Simulation summary

## Ti2NbIr (Ama2)
r2SCAN+D3(BJ)-ATM results
density of states within about 0.2 eV of the Fermi energy: 0.951 states/eV per atom

## Ru3Ti (P63/mmc)
DFT (PBEsol) results
c33: 460.1 GPa
c44: 99.86 GPa
Voigt-Reuss-Hill Poisson ratio ν_VRH: 0.342
polycrystalline longitudinal sound velocity: 6.179 km/s
polycrystalline transverse sound velocity: 3.030 km/s
Debye temperature from elastic constants: 422.7 K

## FeKO6Cl (P312)
MACE-MPA-0 (machine-learned potential) results
remark: without LO-TO splitting
ω_max(Γ): 628 1/cm

## CuPdLa2 (Amm2)
HSE06 hybrid DFT results
lowest optical phonon frequency at Γ (imaginary shown as negative): 75.15 1/cm

## LaPO4 (I41/a), in the LaAsO4 lattice
DFT (PBEsol) results
remark: without LO-TO splitting
ω_max(Γ): 922 1/cm
experiment: unstrained LaPO4 (P21/c): highest zone-centre phonon = 1092 cm⁻¹ (powder, 295 K, infrared absorption)

## ordered HfCl2I1.5Br0.5 (P1)
r2SCAN+D3(BJ) results
volume: 34.1 Å³/atom

## NaKRbP (F-43m)
DFT-LDA results
Hill shear modulus: 9.51 GPa
VRH-averaged elastic modulus E: 25.36 GPa
c11: 40.92 GPa
c12: 17.47 GPa
c44: 8.27 GPa

## AuNa3O (Pm-3m), (001) plane strained biaxially by +3%, remaining dimensions unchanged
HSE06 hybrid DFT results
calculated smallest valence-to-conduction band gap at the same k-point: 1.758 eV

## Sn4O5 (I4/m)
r2SCAN meta-GGA results
lowest optical phonon frequency at Γ (imaginary shown as negative): -321.9 1/cm

## YInNa2I6 (R3)
r2SCAN meta-GGA results
remark: doubtful
mh* (harmonic average over directions): 3.387 m0

## RuN2 (Pnnm)
optB88-vdW results
remark: without LO-TO splitting
ω_max(Γ): 944 1/cm

## ordered BaSe0.75Te0.25 (I4/mmm), +0.5% strain applied along the [110] axis
r2SCAN meta-GGA results
lattice constant a: 6.776 Å
c-axis lattice parameter: 13.49 Å
density ρ: 4.901 g/cm3
average distance from each atom to its closest neighbor: 3.332 Å
shortest Ba–neighbor distance in the first coordination shell: 3.259 Å
distance from barium to the furthest atom in its first coordination sphere: 3.485 Å